Calculated properties

1. MgRhZn (space group #107): r²SCAN E_form -0.43 eV per atom
2. Zr8Pt2AgAu (space group #139), -0.8% biaxial strain parallel to (100): r²SCAN average DOS within approximately ±0.4 eV of the Fermi level 0.590 states/eV per atom, strain-induced change in total energy 1.392 meV/atom, mean biaxial stress (tension positive) -1.376 GPa
3. SrHfCuAs2 (space group I-4m2): GGA-PBEsol elastic modulus C33 87.54 GPa, elastic modulus C44 16.21 GPa, isotropic Poisson ratio (VRH) 0.320, longitudinal acoustic velocity (polycrystalline average) 3.686 km/s, transverse sound velocity vt of the polycrystalline aggregate 1.899 km/s, Debye characteristic temperature from elastic data 227.4 K
4. LaIr2B2 (space group #70): r²SCAN average DOS within approximately ±0.2 eV of the Fermi level 0.405 states/eV per atom
5. AlGa3S2Se4 (space group Cm): HSE calculated minimum vertical band gap 2.806 eV
6. Cu3Au-type Pt3Ni: GGA-PBEsol atomic volume 14.0 Å^3/atom
7. Mn4Pd3Fe (space group #123): GGA-PBEsol bulk modulus K 163 GPa
8. Ge2TeSe (space group Pm): GGA-PBEsol G_Hill 29.40 GPa, Young's modulus (Voigt–Reuss–Hill average) 71.89 GPa, frequency of the highest optical mode at Γ in the computed cell 154.9 cm⁻¹, mixing energy relative to GeTe and GeSe in the R3m structure 24.59 meV/atom, isotropic Poisson ratio (VRH) 0.223, longitudinal acoustic velocity (polycrystalline average) 3.714 km/s
9. CuCNSe (space group R3m): GGA-PBEsol atomic volume 19.2 Å^3/atom
10. Mg3V2O8 (space group #64), -1% biaxial strain parallel to (001): GGA-PBEsol atomic volume 10.9 Å^3/atom
11. Mg2AlNbO6 (space group #225): r²SCAN atomic volume 10.8 Å^3/atom
12. MgV2O6 (space group #12): CHGNet 0.3.0 (machine-learned potential) atomic volume 13.9 Å^3/atom [expt.: volume 11.28 Å³/atom (diffraction)]
13. SrZn2GaSi (space group I4mm): LDA average DOS within approximately ±0.2 eV of the Fermi level 0.247 states/eV per atom
14. Al6PAs4Sb (space group #156): GFN1-xTB (tight binding) (remark: without LO-TO splitting) highest optical phonon frequency at Γ 412 cm⁻¹
15. Mg2NiN2 (space group Fmmm): r²SCAN calculated band-gap energy 0.17 eV
16. Ca2Zn3Se3TeS (space group #8): PET-OMat-S (machine-learned potential) (remark: without LO-TO splitting) highest optical phonon frequency at Γ 323 cm⁻¹